Computed values

Task: estimate the GGA-PBEsol result for tetragonal FeIr8 (I4/mmm, tetragonal).
Answer: cell volume per atom 13.7 A^3/atom

Task: estimate the MACE-MPA-0 (machine-learned potential) result for triclinic PdFe2Cu2Ni2 (P-1, triclinic).
Answer: cell volume per atom 12.3 A^3/atom

Q: What does HSE give for orthorhombic Cd4OS3 (Pmn21, orthorhombic)?
A: The cell volume per atom is 23.0 A^3/atom.

Q: What does GGA-PBEsol give for monoclinic K2Sn3Te5 (C2/m, monoclinic)?
A: The cell volume per atom is 35.8 A^3/atom.

Task: estimate the r²SCAN result for orthorhombic IrAl3 (Cmcm, orthorhombic).
Answer: cell volume per atom 14.9 A^3/atom

Task: estimate the HSE result for tetragonal CsCuO (I4/mmm, tetragonal).
Answer: cell volume per atom 25.0 A^3/atom
As measured, CsCuO (Ama2) has a volume of 25.60 Å³/atom (diffraction).

Q: What does r²SCAN+D3(BJ) give for Ti2ZrMoC4 (R3m)?
A: The cell volume per atom is 10.7 A^3/atom.

Q: What does SG4 give for monoclinic Pd10ZnAg (C2/m, monoclinic)?
A: The cell volume per atom is 14.6 A^3/atom.